{"compound": "perovskite-phase BaZrO3 with 1 zinc and 2 niobium co-substituted for zirconium in every 8 formula units", "system": "most favorable arrangement found, cell and ions relaxed, space group P4/m, referred to pseudo-cubic axes a ≤ b ≤ c", "method": "DFT (PBEsol)", "remark": "not checked against measurements", "a [Å]": 4.133, "unit-cell dimension b [Å]": 4.147, "unit-cell edge length c [Å]": 4.147, "formula-unit volume [Å3]": 71.06, "avg. ∠M–X–M (X = anion linking MX₆ octahedra) [°]": 175.2}
{"compound": "layered hexagonal AlN alloyed with In and Gd (8.33% and 8.33% of the cation sublattice, respectively), flat layers imposed", "system": "σ = 0, single SQS configuration, Al40In4Gd4N48", "method": "r2SCAN+rVV10", "remark": "not checked against measurements", "lattice constant a [Å]": 3.383, "cell parameter c [Å]": 4.360}
{"compound": "perovskite-type BaZrO3 in which tin replaces 6 of the zirconium atoms in 8 formula units", "system": "one quasirandom cell at its zero-stress lattice parameters, P4/mmm space group, pseudocubic axes ordered a ≤ b ≤ c", "method": "r2SCAN+rVV10", "remark": "not checked against measurements", "a [Å]": 4.134, "unit-cell dimension b [Å]": 4.134, "unit-cell edge length c [Å]": 4.151, "formula-unit volume [Å3]": 70.94, "avg. ∠M–X–M (X = anion linking MX₆ octahedra) [°]": 180.0}
{"compound": "orthorhombic Lu2Ni2In", "space_group": "Cmmm", "system": "in the setting with a < b", "method": "DFT (r2SCAN)", "a [Å]": 3.820, "unit cell dimension b [Å]": 13.9643, "cell parameter along the c axis [Å]": 3.5704}
{"compound": "polar orthorhombic (Pca2_1) HfO2, Al on 3.12% of cation sites, Y on 3.12% of cation sites, compensating O vacancies on 1.56% of O sites", "system": "σ = 0, single SQS configuration, Hf30AlYO63", "method": "DFT-LDA", "remark": "not checked against measurements", "lattice constant a [Å]": 5.185, "cell length b [Å]": 4.986, "cell parameter c [Å]": 5.015}
{"compound": "Zn0.67Mg0.33O, layered hexagonal, buckling suppressed by constraint, Ca dopant on 4.17% of cation sites", "system": "σ = 0, single SQS configuration, Zn30Mg16Ca2O48", "method": "r2SCAN+rVV10", "remark": "not checked against measurements", "lattice constant a [Å]": 3.462, "cell parameter c [Å]": 4.351}
{"compound": "perovskite-type SrTiO3 in which lead replaces 2 of the strontium atoms in 8 formula units", "system": "single quasirandom supercell, fully relaxed at zero pressure, Pm phase, pseudocubic lattice parameters a ≤ b ≤ c", "method": "DFT-LDA", "remark": "not checked against measurements", "a [Å]": 3.850, "unit-cell dimension b [Å]": 3.864, "unit-cell edge length c [Å]": 3.884, "formula-unit volume [Å3]": 57.78, "avg. ∠M–X–M (X = anion linking MX₆ octahedra) [°]": 170.3, "largest cell-angle deviation Δθ_max from 90° [°]": 0.1}
{"compound": "vacancy-compensated La-doped ZnO in the layered hexagonal phase, kept flat, with 12.5% La and 6.25% vacancies per cation site", "system": "σ = 0, single SQS configuration, Zn39La6O48", "method": "DFT-LDA", "remark": "not checked against measurements", "lattice constant a [Å]": 3.411, "cell parameter c [Å]": 4.588}
{"compound": "layered hexagonal (held flat) ZnS with Mg on 41.7% of the cation sites", "system": "stress-free, one quasi-random Zn28Mg20S48 cell", "method": "DFT (PBEsol)", "remark": "not checked against measurements", "lattice constant a [Å]": 4.091, "cell parameter c [Å]": 5.469}
{"compound": "rock salt AlN with Be on 12.5% of the cation sites and Sn on 12.5% of the cation sites", "system": "stress-free, one quasi-random Al36Be6Sn6N48 cell", "method": "DFT (PBEsol)", "remark": "not checked against measurements", "lattice constant a [Å]": 4.123}
{"compound": "Gd/F co-substituted rutile TiO2 (1 Ti-site Gd and 1 O-site F per 16 f.u.)", "system": "lowest-energy configuration found, relaxed to zero stress, space group Cm, parent rutile axes with a ≤ b", "method": "r2SCAN+rVV10", "remark": "not checked against measurements; the rutile cell can't hold a distortion that may lower it", "a [Å]": 4.611, "unit-cell dimension b [Å]": 4.613, "unit-cell edge length c [Å]": 3.004, "formula-unit volume [Å3]": 31.94, "largest cell-angle deviation Δθ_max from 90° [°]": 1.1}
{"compound": "zinc blende Zn0.67Mg0.33O with Ti on 4.17% of the cation sites and compensating vacancies on 4.17% of the cation sites", "system": "stress-free, one quasi-random Zn28Mg16Ti2O48 cell", "method": "DFT (PBEsol)", "remark": "not checked against measurements", "lattice constant a [Å]": 4.568}
{"compound": "orthorhombic dimolybdenum carbide", "space_group": "Pbcn", "system": "ζ-Fe2N structure type, lattice parameters ordered a < c < b", "method": "DFT (r2SCAN)", "a [Å]": 4.722, "unit cell dimension b [Å]": 6.053, "cell parameter along the c axis [Å]": 5.211, "experimental value": "a = 4.737, b = 6.032, c = 5.202 Å (powder XRD, on the paper's own axes)"}
{"compound": "orthorhombic CaAg2", "space_group": "Imma", "method": "DFT (r2SCAN)", "a [Å]": 4.6842, "unit cell dimension b [Å]": 7.2699, "cell parameter along the c axis [Å]": 8.1183, "experimental value": "a = 4.68, b = 7.26, c = 8.14 Å (diffraction, on the paper's own axes)"}
{"compound": "AlN in the NaCl (B1) structure containing 4.17% gallium and 4.17% lanthanum on the metal sites", "system": "σ = 0, single SQS configuration, Al44Ga2La2N48", "method": "r2SCAN+rVV10", "remark": "not checked against measurements", "lattice constant a [Å]": 4.125}
{"compound": "layered hexagonal GaN alloyed with Ca and Zr (16.7% and 16.7% of the cation sublattice, respectively), flat layers imposed", "system": "in-plane cell vectors of the wurtzite phase's (0001) plane scaled by +2% biaxial strain, one special quasi-random Ga32Ca8Zr8N48 cell", "method": "DFT (r2SCAN)", "remark": "not checked against measurements", "lattice constant a [Å]": 3.430, "cell parameter c [Å]": 4.880}
{"compound": "rutile TiO2 with 1 S for O in 16 formula units", "system": "stress-free, space group Fmm2, the ideal rutile cell's axes a ≤ b", "method": "r2SCAN+rVV10", "remark": "not checked against measurements; the rutile cell can't hold a distortion that may lower it", "a [Å]": 4.639, "unit-cell dimension b [Å]": 4.639, "unit-cell edge length c [Å]": 2.965, "formula-unit volume [Å3]": 31.89, "largest cell-angle deviation Δθ_max from 90° [°]": 1.7}
{"compound": "rutile TiO2/HfO2 (101) superlattice", "system": "alternating 3 and 1 cation planes, zero stress, space group P21/c, ideal rutile axes", "method": "DFT-LDA", "remark": "not checked against measurements; the rutile cell can't hold a distortion that may lower it", "a [Å]": 4.602, "unit-cell dimension b [Å]": 4.623, "unit-cell edge length c [Å]": 2.991, "formula-unit volume [Å3]": 31.82, "largest cell-angle deviation Δθ_max from 90° [°]": 0.1}
{"compound": "layered hexagonal AlN held planar, containing substitutional oxygen on 6.25% of anion sites compensated by vacancies on 2.08% of cation sites", "system": "clamped to the wurtzite phase's (0001) plane at +2% biaxial strain, Al47N45O3 cell", "method": "DFT (r2SCAN)", "remark": "not checked against measurements", "lattice constant a [Å]": 3.170, "cell parameter c [Å]": 4.290}
{"compound": "Pca2₁ Hf0.75Zr0.25O2 with 3.12% Si on the cation sites", "system": "σ = 0, single SQS configuration, Hf23Zr8SiO64", "method": "hybrid DFT (HSE06)", "remark": "not checked against measurements", "lattice constant a [Å]": 5.273, "cell length b [Å]": 5.025, "cell parameter c [Å]": 5.055}
{"compound": "layered hexagonal (held flat) AlN with As on 4.17% of the anion sites", "system": "stress-free, Al48N46As2 cell", "method": "DFT (r2SCAN)", "remark": "not checked against measurements", "lattice constant a [Å]": 3.366, "cell parameter c [Å]": 4.129}
{"compound": "ZB GaN containing 25% beryllium and 25% tin (cation basis)", "system": "σ = 0, single SQS configuration, Ga24Be12Sn12N48", "method": "DFT-LDA", "remark": "not checked against measurements", "lattice constant a [Å]": 4.442}
{"compound": "ZB GaN containing 4.17% lithium and 4.17% niobium (cation basis)", "system": "σ = 0, single SQS configuration, Ga44Li2Nb2N48", "method": "r2SCAN+rVV10", "remark": "not checked against measurements", "lattice constant a [Å]": 4.507}
{"compound": "perovskite BaTiO3 with 1 Nd for Ba and 1 Al for Ti in 8 formula units", "system": "one quasi-random cell, stress-free, space group R3m, pseudocubic axes a ≤ b ≤ c", "method": "r2SCAN+rVV10", "remark": "not checked against measurements", "a [Å]": 3.967, "unit-cell dimension b [Å]": 3.967, "unit-cell edge length c [Å]": 3.967, "formula-unit volume [Å3]": 62.45, "avg. ∠M–X–M (X = anion linking MX₆ octahedra) [°]": 174.1, "largest cell-angle deviation Δθ_max from 90° [°]": 0.1}
{"compound": "cation–anion codoped Pca2₁ Hf0.5Zr0.5O2 (Sc on 3.12% of cation sites, H on 1.56% of anion sites)", "system": "σ = 0, single SQS configuration, Zr16Hf15ScO63H", "method": "DFT (PBEsol)", "remark": "not checked against measurements", "lattice constant a [Å]": 5.237, "cell length b [Å]": 5.033, "cell parameter c [Å]": 5.058}
{"compound": "GaN in the NaCl (B1) structure containing 16.7% magnesium and 8.33% tantalum on the metal sites", "system": "σ = 0, single SQS configuration, Ga36Mg8Ta4N48", "method": "r2SCAN+rVV10", "remark": "not checked against measurements", "lattice constant a [Å]": 4.258}
{"compound": "perovskite cell of 8 BaTiO3 units with co-substitution of 3 Ba by Y and 3 Ti by Al", "system": "stress-free P1 structure, one SQS configuration, axes of the pseudocubic cell with a ≤ b ≤ c", "method": "DFT (PBEsol)", "remark": "not checked against measurements", "a [Å]": 3.872, "unit-cell dimension b [Å]": 3.885, "unit-cell edge length c [Å]": 3.901, "formula-unit volume [Å3]": 58.68}
{"compound": "perovskite SrZrO3 with 4 Hf for Zr in 8 formula units", "system": "one quasi-random cell, stress-free, space group P-1, pseudocubic axes a ≤ b ≤ c", "method": "DFT (PBEsol)", "remark": "not checked against measurements", "a [Å]": 4.074, "unit-cell dimension b [Å]": 4.084, "unit-cell edge length c [Å]": 4.084, "formula-unit volume [Å3]": 67.93, "avg. ∠M–X–M (X = anion linking MX₆ octahedra) [°]": 155.7, "largest cell-angle deviation Δθ_max from 90° [°]": 0.5}
{"compound": "HfO2 (polar orthorhombic, No. 29) doped with Sr and Nb on 3.12% and 6.25% of the cation sites respectively", "system": "σ = 0, single SQS configuration, Hf29Nb2SrO64", "method": "DFT (PBEsol)", "remark": "not checked against measurements", "lattice constant a [Å]": 5.238, "cell length b [Å]": 5.026, "cell parameter c [Å]": 5.053}
{"compound": "wurtzite Zn0.67Mg0.33O doped with Sc (12.5% of cation sites), charge-compensated by cation vacancies (6.25% of cation sites)", "system": "σ = 0, single SQS configuration, Zn23Mg16Sc6O48", "method": "DFT (PBEsol)", "remark": "not checked against measurements", "lattice constant a [Å]": 3.329, "cell parameter c [Å]": 5.005}
{"compound": "rocksalt Al0.75Sc0.25N co-doped with 2.08% Be on the cation sublattice and 2.08% O on the anion sublattice", "system": "σ = 0, single SQS configuration, Al35Sc12BeN47O", "method": "DFT (PBEsol)", "remark": "not checked against measurements", "lattice constant a [Å]": 4.170}
{"compound": "layered hexagonal GaN alloyed with Sr and Ge (16.7% and 16.7% of the cation sublattice, respectively), flat layers imposed", "system": "σ = 0, single SQS configuration, Ga32Sr8Ge8N48", "method": "DFT (r2SCAN)", "remark": "not checked against measurements", "lattice constant a [Å]": 3.457, "cell parameter c [Å]": 4.977}